Within r2SCAN+rVV10, the 197Au Mössbauer spectrum of Ba6Au2NS (P21/c) is found to have a Mössbauer quadrupole splitting of gold of -1.91 mm/s, an electric field gradient Vzz at Au of -15.7 ×10²¹ V/m² and an asymmetry parameter of the electric field gradient at Au of 0.97.
Ir2Ni8Mo (P-1) was studied in r2SCAN, where its electric field gradient Vzz at Ir equals -5.41 ×10²¹ V/m² and its asymmetry parameter of the electric field gradient at Ir equals 0.54.
Within r2SCAN, PdHgF4 (P2_1/c) is found to have an electric field gradient Vzz at Hg of -21.3 ×10²¹ V/m², an asymmetry parameter of the electric field gradient at Hg of 0.95, a magnitude of e²qQ/h at the Hg site of 200 MHz and a highest-frequency Hg NQR line of 114 MHz.
Within r2SCAN, HfIr2Si (Cmcm) is found to have a magnitude of e²qQ/h at the Hf site of 429 MHz, a highest-frequency Hf NQR line of 90.9 MHz and an electric field gradient Vzz at Si of 0.83 ×10²¹ V/m².
W_{Sb} in LaSbO4 (P2_1/c) (at the chemical potential limit most favorable to the defect) was studied in r2SCAN with HSE06 band edges (remark: further charges may be stable), where its ΔEf(q = +1) with the Fermi energy at the VBM equals -2.77 eV, its ΔEf(q = 0) with the Fermi energy at the VBM equals 1.24 eV and its ΔEf(q = -1) with the Fermi energy at the VBM equals 5.15 eV.
PtLa5Ge2 (Pbam) was studied in r2SCAN, where its electric field gradient Vzz at Pt equals -25.5 ×10²¹ V/m² and its asymmetry parameter of the electric field gradient at Pt equals 0.49.
La2FeSi (R3m) was studied in r2SCAN with spin–orbit coupling, where its anisotropy constant K equals -0.39 MJ/m³ and its MAE equals -0.28 meV per magnetic atom.
FeRh4Ga5 (P4/mmm) was studied in r2SCAN with spin–orbit coupling, where its anisotropy constant K equals 0.093 MJ/m³ and its MAE equals 0.078 meV per magnetic atom.
S_{N} in Zn(NH3)CO3 (Pna2_1) (μi fixed by the host's decomposition phases) was studied in r2SCAN+rVV10 with HSE06 band edges, where its ΔEf(q = +1) with the Fermi energy at the VBM equals -0.18 eV.
Pt14IrCo (Amm2) was studied in r2SCAN, where its avg. Bader charge (Co) equals 0.78 e, its avg. Bader charge (Ir) equals 0.06 e and its avg. Bader charge (Pt) equals -0.06 e.
a vertical MoSi2N4/Bi2Te2Se heterostructure of monolayers was studied in HSE06 with a spin-orbit shift, where its calculated band gap of Bi2Te2Se equals 0.506 eV and its calculated band gap of MoSi2N4 equals 2.396 eV.
NiZnP4O12 (C2/c) (300 K) was studied in r2SCAN+U, where its lattice thermal conductivity κL of an individual 100 nm crystallite along the a axis equals 1.7 W/m-K, its phonon thermal conductivity in the b direction inside one 100 nm grain equals 2.1 W/m-K and its κL ∥ c (within one 100 nm grain) equals 1.7 W/m-K.
trigonal GeO2 (10-10) with a hexagonal SrAg5 (0001) overlayer was studied in r2SCAN+rVV10 (remark: this method failed a lab check: work of separation), where its W_sep equals 1.95 J m-2.
Within r2SCAN, Zn2IrTi5 (I4/mmm) is found to have an electric field gradient Vzz at Ir of 16.3 ×10²¹ V/m², an asymmetry parameter of the electric field gradient at Ir of 0.01, a magnitude of e²qQ/h at the Ir site of 322 MHz and a highest-frequency Ir NQR line of 161 MHz.
The 197Au Mössbauer spectrum of AuCu2Si (Pnma) was studied in r2SCAN, where its Mössbauer quadrupole splitting of gold equals -1.72 mm/s, its electric field gradient Vzz at Au equals -15.3 ×10²¹ V/m² and its asymmetry parameter of the electric field gradient at Au equals 0.60.
Within r2SCAN with spin–orbit coupling, Co2SbTe3 (Pm) is found to have an anisotropy constant K of 0.34 MJ/m³ and a MAE of 0.14 meV per magnetic atom.
Within HSE06, AlNa2K3F9 (P-3m1) is found to have a calculated band gap Eg of 0.24 eV.
HfZrFe2 (P4/mmm) was studied in r2SCAN, where its mean spins by Hirshfeld partitioning (Fe) equals 1.18 μB.
ordered CoIn0.2Al0.8 (P4/mmm) was studied in r2SCAN with spin–orbit coupling, where its anisotropy constant K equals 0.20 MJ/m³ and its MAE equals 0.031 meV per magnetic atom.
Within r2SCAN, FeRuRh2Ir4 (P4/mmm) is found to have an asymmetry parameter of the electric field gradient at Fe of 0.56, an electric field gradient Vzz at Ru of -0.98 ×10²¹ V/m², an asymmetry parameter of the electric field gradient at Ru of 0.31, a magnitude of e²qQ/h at the Ru site of 10.8 MHz and a highest-frequency Ru NQR line of 3.19 MHz.
monoclinic Cu2GeS3 (Cc) (single point on the r2SCAN geometry) was studied in G0W0@r2SCAN, where its calculated direct band gap equals 1.02 eV. Experimentally, it has a band gap of 1.65 eV (powder, 295 K, quantum-efficiency edge).
The 193Ir Mössbauer spectrum of TaIr2Zn (I4/mmm) was studied in r2SCAN, where its Mössbauer quadrupole splitting of iridium equals 1.69 mm/s, its electric field gradient Vzz at Ir equals 11.0 ×10²¹ V/m² and its asymmetry parameter of the electric field gradient at Ir equals 0.00.
Fr2MnPo2 (Ibam) was studied in r2SCAN, where its mean-field ordering temperature equals 275 K, its Curie–Weiss θ equals -293 K, its magnon energy bandwidth equals 28 meV and its maximum magnon velocity equals 16 km s⁻¹.
V2P3O10 (P2_1/m) was studied in r2SCAN+U shifted to the HSE06 gap, where its α_dir(589 nm) equals 22 per μm.
Within r2SCAN+rVV10, TiSi2 (001) [Fddd] with a tetragonal NbAs (001) overlayer (remark: the work of separation and contact potential missed their lab checks) is found to have a W_sep of 2.45 J m-2 and a contact potential difference of 0.80 eV.
Within r2SCAN, the 197Au Mössbauer spectrum of Ga5AuLa (P4/mmm) is found to have a Mössbauer quadrupole splitting of gold of -0.18 mm/s, an electric field gradient Vzz at Au of -1.74 ×10²¹ V/m² and an asymmetry parameter of the electric field gradient at Au of 0.00.
Within r2SCAN, AuPt5V4 (P4/mmm) is found to have an electric field gradient Vzz at Au of 9.85 ×10²¹ V/m², an asymmetry parameter of the electric field gradient at Au of 0.00, a magnitude of e²qQ/h at the Au site of 130 MHz and a highest-frequency Au NQR line of 65.2 MHz.
BiAuSb2 (C2/m) was studied in r2SCAN+rVV10, where its electric field gradient Vzz at Au equals -14.7 ×10²¹ V/m², its asymmetry parameter of the electric field gradient at Au equals 0.47, its magnitude of e²qQ/h at the Au site equals 194 MHz, its highest-frequency Au NQR line equals 100 MHz and its asymmetry parameter of the electric field gradient at Bi equals 0.07.
Within r2SCAN with spin–orbit coupling, InBi3S6 (R3m) (remark: The undoped crystal's own electrons and holes change the coefficient by 10 μV/K or more up to 10¹⁸ per cm³ at 600 K and up to 10¹⁹ at 900 K, and the second set's often at heavier doping and lower temperature too. Those values, of which some even have their sign reversed, hang on the gap, and on giving electrons and holes the same relaxation time. r2SCAN usually makes a gap too narrow. HSE06 gives these bands a gap of 0.81 eV) is found to have a Seebeck coefficient Sc of the undoped material at 300 K of 826 μV K⁻¹, a Seebeck coefficient Sc of the undoped material at 600 K of 555 μV K⁻¹ and a Seebeck coefficient Sc of the undoped material at 900 K of 475 μV K⁻¹.
Within r2SCAN+rVV10, Ba2BiMnS5 (Cmc21) is found to have a vibrational free energy F_vib at T = 200 K of 1 meV per atom.
RuRb5O4 (P4/nmm) was studied in r2SCAN+rVV10, where its average atomic basin volume of rubidium from Bader analysis equals 34.1 Å³, its average atomic basin volume of ruthenium from Bader analysis equals 24.9 Å³ and its average atomic basin volume of oxygen from Bader analysis equals 16.5 Å³.
SrBa2BN3 (P4/mmm) was studied in HSE06 with spin–orbit coupling, where its intrinsic Seebeck coefficient at 900 K equals -318 μV K⁻¹.